Pb2ZnO2Cl2 in C2/m was studied in LDA, where its effective mass of electrons equals 0.40 m_e.
Within PET-OMat-S (machine-learned potential), YScAu2Ge2 in P3m1 is found to have a polycrystalline shear modulus in the Voigt-Reuss-Hill approximation of 45.27 GPa, a Hill Young's modulus EH of 117.1 GPa, an elastic stiffness c11 of 169.6 GPa, an elastic stiffness c12 of 93.99 GPa, an elastic stiffness c13 of 55.70 GPa and an elastic stiffness c33 of 125.3 GPa.
TaNbCN in Pmm2 (on the lattice of TaWCN) was studied in r2SCAN, where its electrical resistivity at 300 K equals 20.6 uOhm cm.
Within HSE06, Rb2LiYI6 in Fm-3m is found to have an average volume per atom of 42.7 Å3/atom.
LiHgBr3 in C2/m (+1% biaxial strain in the (001) plane) was studied in PBEsol+D3(BJ), where its total energy per atom referenced to zero strain equals 0.468 meV per atom and its mean in-plane stress (negative in compression) equals 0.279 GPa.
V5W3 in Cmmm was studied in r2SCAN, where its average volume per atom equals 14.2 Å3/atom.
YCuOS in R-3m was studied in LDA, where its mh* (harmonic average over directions) equals 0.768 m_e.
Within r2SCAN, Ta2TiW5 in Pmm2 is found to have an electrical resistivity at 300 K of 66.6 uOhm cm.
Li3LaAs2 in P-3m1 was studied in HSE06, where its computed direct band gap equals 1.385 eV.
Within HSE06, NaBSiS4 in I-4 is found to have a computed bandgap of 4.57 eV.
Within HSE06, ordered Ga0.2Al0.8P0.2As0.8 in Imm2 (at 1.5 GPa) is found to have an average volume per atom of 22.0 Å3/atom.
Within HSE06, Zr3InB4 in Pmmm is found to have a minimum optical phonon frequency ω_min at the Γ point (imaginary modes negative) of 123.7 cm^-1.
Within PET-OMAD-S (machine-learned potential), Rh2PdAuNi4Ge4 in I4mm (-0.8% biaxial strain in the (001) plane) is found to have a minimum optical phonon frequency ω_min at the Γ point (imaginary modes negative) of 64.24 cm^-1.
MgGeBi2 in I-42d was studied in vdW-DF, where its average volume per atom equals 38.0 Å3/atom.
Within LDA, TiMoSi2 in Pmn21 (remark: doubtful: it includes the strain energy of another functional's geometry) is found to have an enthalpy of formation of -0.58 eV per atom.
Within rVV10, Hf2SnS3Te3 in P3m1 is found to have a near-Fermi-level density of states (DOS, window half-width ≈ 0.2 eV) of 0.335 states/eV per atom.
Ni2AlSi2 in P-3m1 was studied in MACE-MPA-0 (machine-learned potential), where its average volume per atom equals 12.7 Å3/atom.
Ca3MoO6 in R-3 was studied in r2SCAN (remark: without LO-TO splitting), where its highest optical phonon frequency at Γ equals 778 cm^-1.
B19 TiAu in Pmma was studied in r2SCAN, where its a-axis length equals 4.601 Å, its b-axis lattice constant equals 2.979 Å, its c lattice constant equals 4.925 Å, its D_calc equals 12.05 g/cm³ and its average nearest-neighbor distance ⟨dNN⟩ equals 2.830 Å. As measured, TiAu (Pmma) has a = 4.622, b = 2.914, c = 4.897 Å (orthorhombic Pmma, 5 K, neutron powder diffraction, on the paper's own axes).
FeInF6 in R-3 was studied in PBEsol (remark: not the ground state), where its minimum optical phonon frequency ω_min at the Γ point (imaginary modes negative) equals 100.2 cm^-1.
BaZn3O4 in Cmmm was studied in HSE12s, where its average volume per atom equals 15.5 Å3/atom.
ordered Cd0.25Hg0.5Zn0.25Te in R3m was studied in vdW-DF3-opt1 (remark: doubtful: it includes the strain energy of another functional's geometry), where its enthalpy of formation equals -0.21 eV per atom.
Within HSE06+D3(BJ), TaWSe3Te in P3m1 is found to have an average volume per atom of 20.7 Å3/atom.
GaH3 in Immm (on the lattice of AlH3) was studied in rev-vdW-DF2, where its near-Fermi-level density of states (DOS, window half-width ≈ 0.2 eV) equals 0.149 states/eV per atom.